Calculated properties

hexagonal AuBaMg (P6̄m2) | PBEsol (remark: without LO-TO splitting) | ω_max(Γ) 227 cm⁻¹
NiCu3In2 (P-3m1) | LDA (remark: without LO-TO splitting) | ω_max(Γ) 220 cm⁻¹
TaRu2Cu (Fm-3m) | BEEF-vdW (remark: without LO-TO splitting) | ω_max(Γ) 191 cm⁻¹
orthorhombic ordered K₀.₇₅Rb₀.₂₅Br (Cmmm), constrained to the K₃RbCl₄ lattice | r²SCAN (remark: without LO-TO splitting) | ω_max(Γ) 171 cm⁻¹
tetragonal HfSnTe₄ (I4̄) | r²SCAN (remark: without LO-TO splitting) | ω_max(Γ) 190 cm⁻¹
rhombohedral GePb₄S₄Se (R3m) | HSE06 (remark: without LO-TO splitting) | ω_max(Γ) 243 cm⁻¹
cubic Cd₆Ga₂N (Fm3̄m) | PBEsol (remark: without LO-TO splitting) | ω_max(Γ) 324 cm⁻¹
tetragonal CrF₄Rb₂ (I4/mmm) | HSE06 (remark: without LO-TO splitting) | ω_max(Γ) 437 cm⁻¹
hexagonal AlB₂ (P6/mmm), +2.4% uniaxial strain parallel to [112̄0] | LDA (remark: doubtful; without LO-TO splitting) | ω_max(Γ) 985 cm⁻¹; vs experimental value: unstrained AlB2 (hexagonal AlB2-type, P6/mmm): highest zone-centre phonon = 980 cm⁻¹ (Raman scattering)
hexagonal CW (P6̄m2), +0.8% uniaxial strain parallel to [0001] | r²SCAN (remark: without LO-TO splitting) | ω_max(Γ) 611 cm⁻¹
ZrPd5 (Cmmm) | r²SCAN (remark: without LO-TO splitting) | ω_max(Γ) 201 cm⁻¹
tetragonal AsMg₂PRb₂ (P4mm) | PBEsol (remark: without LO-TO splitting) | ω_max(Γ) 313 cm⁻¹